DFT results

Y₄Cu₄O₄SSe₃ (space group P4mm); r²SCAN; lowest optical-branch frequency at the BZ center (negative for an imaginary mode) 54.35 cm⁻¹
Ge₂ZrTiO₈ (space group Imm2); PBEsol; calculated minimum direct energy gap 1.560 eV
RuRh₃Al₄ (space group P4/mmm); r²SCAN; phonon resistivity ρ_ph perpendicular to c at T = 300 K 4.739 μΩ-cm; ρ_c (phonon-limited, 300 K) 4.019 μΩ-cm; electron-phonon coupling constant λ 0.104; mean free path l_e of conduction electrons at 300 K 51.75 nm
Zr₂N₂O (space group C2/m); PBEsol (remark: without LO-TO splitting); highest optical phonon frequency at Γ 675 cm⁻¹
Ca₂Sn₂AsP (space group P4mm); PBEsol; stiffness matrix element C33 103.4 GPa; stiffness matrix element C44 21.65 GPa; direction-averaged Drude plasma frequency 4.365 eV; basal-plane Drude plasma energy ħω_p 5.145 eV; unscreened plasma frequency along c 2.055 eV; direction-averaged ρλ 24.82 10⁻¹⁶ Ω m²
Ti₂W₃C₂N₃ (space group P6̄m2); SCAN; near-Fermi-level density of states (DOS, window half-width ≈ 0.2 eV) 0.509 states/eV per atom
Hf2TiSe4Te2 (space group C2/m); r2SCAN+D3(BJ)-ATM+SOC; ΔE_f -1.3 eV per atom
VPbO₂ (space group R3̄m); PBEsol+U; magnetic moment per atom 0.5 μB/atom
RbY₂InS₄ (space group P6̄m2); HSE06; calculated band gap E_g 2.4 eV
HfTiSe₄ (space group C2/c); optB88-vdW (remark: doubtful: it includes the strain energy of another functional's geometry); ΔE_f -1.3 eV per atom
V₃Ag₄ (space group P6/mmm); HSE06; ΔE_f 0.3 eV per atom
Sr₂CaSnSe₄ (space group P2/m); mTASK; calculated band gap E_g 2.9 eV
VPt3 (space group Pm-3m), +1.5% uniaxial strain along [001]; HISS (remark: doubtful); magnetic moment per atom 0.3 μB/atom [experimental value: unstrained VPt3 (Cu3Au type, Pm-3m): saturation moment per atom 0.0253 μB (atomically ordered)]
Cu₂ZnHfS₄ (space group I4̄2m), (001) biaxial strain, ε = -0.8%; PBEsol+U; mean atomic volume 19 Å3/atom
YAgO₂ (space group P6₃/mmc), external pressure of 16 GPa; r²SCAN (remark: without LO-TO splitting); highest optical phonon frequency at Γ 744 cm⁻¹
CrB-type YGe, (001) biaxial strain, ε = +1.6%; LDA; near-Fermi-level density of states (DOS, window half-width ≈ 0.2 eV) 0.475 states/eV per atom; mean Fermi speed 4.692 10⁵ m/s; strain energy 5.931 meV/atom; average in-plane normal stress (+ tensile, − compressive) 2.970 GPa
Ta₂V₂CN (space group Imm2); PBEsol; B_0 224 GPa
Ba₄Sb₃AsO₁₄ (space group C2/m); PBEsol; electron effective mass m* 0.32 m_0
Mg₂La₃In (space group P4/mmm); BEEF-vdW; calculated band gap E_g 0.0 eV
KAg₂BiCl₆ (space group R3̄); optB86b-vdW (remark: doubtful: it includes the strain energy of another functional's geometry); ΔE_f -1.1 eV per atom
InN (indium nitride) (space group F4̄3m), (001) biaxial strain, ε = +0.8%; r²SCAN; mean atomic volume 16 Å3/atom [experimental value: unstrained InN (P63mc): volume 15.39 Å³/atom (diffraction)]
BaAuIn₃ (space group I4mm), (110) biaxial strain, ε = +1%; HSE06; lowest optical-branch frequency at the BZ center (negative for an imaginary mode) 47.43 cm⁻¹
BaCaSnBi (space group Pmmm); r2SCAN+SOC; mean atomic volume 34 Å3/atom
AgCuAl2S4 (space group I-42m); PBEsol; harmonic mean of the directional hole effective masses 0.542 m_0; arithmetic mean of the Voigt and Reuss shear moduli 26.95 GPa; Young's modulus (Voigt–Reuss–Hill average) 73.17 GPa; stiffness matrix element C11 109.5 GPa; stiffness matrix element C12 77.96 GPa